- Mo6Mn2Co4C (Fd-3m): GGA-PBE largest local magnetic moment (spin contribution) 0.930 μ_B
- InCd3 (Pm-3m), lattice parameters set to NbCd3 values: GGA-PBEsol second-order elastic constant C44 9.73 GPa, ν_VRH 0.429, polycrystalline P-wave velocity 3.826 km s⁻¹, vt (polycrystal) 1.348 km s⁻¹, Debye temperature derived from elastic moduli 171.3 K
- ordered Sn0.75Ge0.25O2 (C2/m), +3% equibiaxial strain in (001), other strain components zero: GGA-PBEsol average in-plane stress (tensile positive) 12.32 GPa
- MgPbO2 (P4mm): r²SCAN electron band mass 0.64 m_0
- ordered SnS0.2Te0.8 (I4/mmm): PW91 theoretical bandgap energy 0.00 eV
- Cu2Sb-type Mn2Sb: GGA-PBE a-axis length 3.902 angstrom, lattice constant c 6.462 angstrom, theoretical density 7.818 g/cm3, mean NN distance 2.670 angstrom, shortest center-to-vertex distance in the Sb coordination polyhedron 2.745 angstrom, longest Sb bond length in the first coordination shell 2.764 angstrom [experiment: a = 4.078, c = 6.557 Å (tetragonal Cu2Sb-type), density 7 g/cm³]
- W3Mo5N8 (P-3m1): TPSS (remark: doubtful: it includes the strain energy of another functional's geometry) energy relative to the Cm ordering 2.891 meV/atom
- SbPF10 (P-1), on the lattice of BiPF10: PBE0@PBE theoretical bandgap energy 7.24 eV
- V3FeSi4 (R3): GGA-PBE electronic density of states near the Fermi level (within about 0.2 eV) 0.715 states/eV per atom
- GeSSe, freestanding sheet, lattice parameters set to SnSSe values: GGA-PBE electron band mass 0.34 m_0
- Sr2HfSnO6 (I4/m): RPBE atomic volume 14.2 A^3/atom
- NaLaZr2O6 (P4/mmm): SevenNet-0 (machine-learned potential) lowest optical-branch frequency at the BZ center (negative for an imaginary mode) -89.83 cm-1
- C40 VSi2 (P6422), -4.5% biaxial strain in the (10-10) plane: r²SCAN electronic density of states near the Fermi level (within about 0.2 eV) 0.468 states/eV per atom, E(ε) − E(0) 87.40 meV/atom, average in-plane stress (tensile positive) -26.91 GPa
- Cs4BiNbI12 (R-3m): r²SCAN atomic volume 47.0 A^3/atom
- In5AlN6 (Cm), external pressure of 10 GPa: GFN1-xTB (tight binding) atomic volume 14.9 A^3/atom
- NdMn2Si2 (I4/mmm), under uniaxial strain of +2.25% in the [110] direction, other dimensions fixed: GGA-PBEsol net magnetization 1.33 μB/atom [experiment: unstrained NdMn2Si2 (ThCr2Si2 type, I4/mmm): saturation moment per atom 1.03 μB (powder, 4.2 K, at 20 kOe, Faraday method)]
- BaPbZr2O6 (P4/mmm): GGA-PBEsol second-order elastic constant C33 324.8 GPa, second-order elastic constant C44 70.41 GPa
- ordered GaSe0.5S0.5 (P-6m2), ordered P-6m2 structure with 0% unlike-atom pairs: PBE+D4 (remark: doubtful: it includes the strain energy of another functional's geometry) energy difference ΔE with respect to the P-6m2 arrangement having 33% dissimilar-atom pairs -0.481 meV/atom
- half-Heusler ScAuSn (F-43m), -1.5% uniaxial strain along [001]: GGA-PBEsol atomic volume 22.1 A^3/atom [experiment: unstrained ScAuSn (F-43m): volume 22.04 Å³/atom (diffraction)]
- Bi2Se2Te, freestanding sheet, biaxial strain ε∥ = +0.8%: WC theoretical minimum direct energy gap 1.275 eV
- face-centered cubic Li: SCAN atomic volume 20.7 A^3/atom [experiment: volume 21.35 Å³/atom (diffraction)]
- 3R beta-In2Se3: LDA (VWN) (remark: doubtful) electronic density of states near the Fermi level (within about 0.2 eV) 0.126 states/eV per atom
- PdNi7Si4 (P-3m1), external pressure of 5 GPa: GGA-PBE theoretical bandgap energy 0.00 eV
- NaAu2 (Fd-3m), -1.5% biaxial strain in the (001) plane, other dimensions held: GGA-PBE mean NN distance 2.926 angstrom, shortest center-to-vertex distance in the Na coordination polyhedron 3.247 angstrom, longest Na bond length in the first coordination shell 3.404 angstrom
- ZrNbN2 (P4/mmm), (110)-plane biaxial strain: -1.2%: GGA-PBEsol electronic density of states near the Fermi level (within about 0.2 eV) 0.445 states/eV per atom, average vF 8.226 10⁵ m/s
- VW4Si10 (I4/mmm): PET-OMAD-S (machine-learned potential) (remark: without LO-TO splitting) highest phonon wavenumber at q = 0 (without LO–TO splitting) 424 cm-1
- Ti3VSi3Ge (Pm): GGA-PBEsol atomic volume 14.2 A^3/atom
- NaAg4I5 (C2/m): GGA-PBE atomic volume 30.1 A^3/atom
- ordered Sn0.5Ge0.5O2 (Cmmm), -3% axial strain in the [001] direction: PET-MAD-S 1.6 (machine-learned potential) (remark: without LO-TO splitting) highest phonon wavenumber at q = 0 (without LO–TO splitting) 809 cm-1
- PdNi2 (P63/mmc): TPSS (remark: doubtful: it includes the strain energy of another functional's geometry) ΔHf 0.20 eV per atom
- NaBr (Fm-3m), lattice parameters set to AgBr values: optB88-vdW electron band mass 0.31 m_0
- Ti2NbC2N (I4mm), -3% uniaxial strain along [100]: PET-OMAD-S (machine-learned potential) atomic volume 10.0 A^3/atom